Calculated properties

1. Sr3(BO3)P in P63/mmc: DFT (r2SCAN) lattice thermal conductivity along the most conductive direction at 300 K (BTE, r2SCAN) 3.06 W m⁻¹ K⁻¹
2. BeP₄Si₂Zn in I-42m, temperature: 600, bands: hse06, carriers: electrons, doping: 19: phonons at Γ and the response to a field (r2SCAN) total (electronic + ionic) dielectric constant passed to AMSET 10.5, effective polar phonon frequency in energy units 55 meV
3. Ga₆LuY in P6₃/mmc: DFT (r2SCAN) crystallographic density Dx 7.62 g cm⁻³, energy relative to the most stable decomposition products 30 meV/atom, E_coh 3.70 eV atom⁻¹, N(EF) 0.26 per eV per atom
4. MoN₄Sc₃ in P2/c: hybrid DFT (HSE06) computed band-gap energy 1.27 eV
5. La3Ga5O12 in Ia-3d: hybrid DFT (HSE06) ΔHf -2.61 eV atom⁻¹
6. BiSb3Te6 in R3m, temperature: 300, bands: hse06, doping: 19: Boltzmann transport with scattering in proportion to the density of states (r2SCAN's bands fitted to HSE06's, with spin-orbit coupling) S (ne = 10¹⁹ cm⁻³, T = 300 K, τ⁻¹ ∝ DOS) -131 uV/K, p-type Seebeck coefficient S (10¹⁹ cm⁻³, 300 K, DOS-proportional scattering) 91 uV/K
7. FeGaMn in P3m1: DFT (r2SCAN) ΔHf -0.15 eV atom⁻¹
8. Ga₁₀O₁₆Zn in R3m: DFT (r2SCAN) ΔHf -2.03 eV atom⁻¹
9. CuO₈W₂Zn in P1: r2SCAN+U, at 300 K with vibrations V(300 K) from r2SCAN+U including phonons 11.16 Å³ per atom
10. Cd₃Se₂Te in Fdd2: Boltzmann equation in r2SCAN+rVV10 relative coherence contribution to the lattice thermal conductivity at 300 K (BTE, r2SCAN) 9.82 %, ratio of maximum to minimum directional lattice thermal conductivity at 300 K from the Boltzmann transport equation with the r2SCAN functional 1.14, lattice thermal conductivity along the least conductive direction at 300 K (BTE, r2SCAN) 2.54 W m⁻¹ K⁻¹, mean fractional phonon linewidth at T = 300 K from r²SCAN Boltzmann transport calculations 3.20 %, average lattice thermal conductivity at 300 K (r2SCAN+rVV10) 2.69 W m⁻¹ K⁻¹
11. (310)-oriented S₃Sc₄ surface in I-43d: DFT (r2SCAN) surface energy γ 1.02 J/m²
12. antiperovskite Sr3SbN in Pm-3m: hybrid DFT (HSE06) computed band-gap energy 0.95 eV; vs expt.: optical gap 1.15 eV (at an unstated temperature, by diffuse reflectance, on a powder)
13. CdPo in F-43m: DFT (r2SCAN) ΔHf -0.37 eV atom⁻¹
14. chalcopyrite AlCuTe₂: derived from first-order quasi-harmonic phonons in HSE06 (with r2SCAN's k-mesh correction) thermoelastic relaxation strength at 300 K (HSE06) 9.41 parts per thousand
15. wurtzite MgSe in P63mc: Boltzmann equation in the hybrid HSE06 relative coherence contribution to the lattice thermal conductivity at 300 K (BTE, HSE06) 0.16 %, κL,max/κL,min at 300 K (HSE06, BTE) 1.19, κL along the lowest-κ direction at 300 K (HSE06, BTE) 22.23 W m⁻¹ K⁻¹, phonon ⟨Γ/ω⟩ at 300 K (HSE06, BTE) 0.80 %, directionally averaged HSE06 κL at 300 K 23.61 W m⁻¹ K⁻¹
16. CuF₆NaRb₂ in Fm-3m, temperature: 300, mass of: Rb, mass: 39.1: Boltzmann equation in r2SCAN+U, with Rb's mass set to 39.1 average phonon linewidth-to-frequency ratio at 300 K from the r2SCAN+U Boltzmann transport equation with the mass of one element modified 4.05 %, fraction of κL due to wave-like tunneling at 300 K from the r2SCAN+U Boltzmann transport equation with one element's atomic mass altered 8.73 %, relative contribution of four-phonon processes to the scattering of heat-carrying modes at 300 K, from the r²SCAN+U Boltzmann transport equation with the atomic mass of one element modified 14.4 %, phonon mean free path at 50% cumulative lattice thermal conductivity at 300 K (BTE, r2SCAN+U, one element's mass changed) 17.2 nm
17. AgBa₂CoN₂ in Pmmm: DFT (r2SCAN) net spin moment 0.00 Bohr magnetons per atom
18. AgGaS₄Zn₂ in I-42m: an optimally tuned hybrid (PBE-based) optimally tuned αSR 29.0 %, spread of the Wannier function used for tuning 2.05 Å²
19. CNTi₄ in P2₁/c: DFT (r2SCAN) phonon-limited resistivity at 300 K along the most conductive direction (r2SCAN, with any spin-orbit correction) 25.35 μΩ·cm
20. COZr₂ in C2/c: DFT (r2SCAN) Fermi-surface variation of the superconducting energy gap Δ calculated with r2SCAN 63 %, coherence length ξ of the defect-free superconductor calculated with the r2SCAN functional 224 nm, London magnetic penetration depth of the defect-free crystal 49 nm, electron–phonon coupling constant times mean square phonon energy in r2SCAN 782 meV², logarithmic average phonon frequency ω_log in r2SCAN 30.6 meV
21. Al₂Fe₃Si₄ in Cmcm: DFT (r2SCAN) majority-minus-minority spin polarisation of the current 0.00 %, lowest intraband plasma frequency over all polarization directions 1.04 eV, largest plasma energy ħω_p along any direction 5.35 eV, resistivity–mean free path product 26.5 10⁻¹⁶ Ω m², ρ0λ along the optimal transport axis 9.7 10⁻¹⁶ Ω m², worst-axis ρλ product 211.2 10⁻¹⁶ Ω m²
22. LaZn₄ in Cmcm: DFT (r2SCAN) ΔHf -0.38 eV atom⁻¹; vs expt.: formation enthalpy -162 kJ/mol (powder, 298 K, solution calorimetry in liquid tin)
23. CuIr₂Sc₃ in P-3m1: DFT (r2SCAN) shear modulus 56 GPa, Young modulus 149 GPa
24. MnPt₈ in I4/mmm: DFT (r2SCAN) bulk modulus B0 251 GPa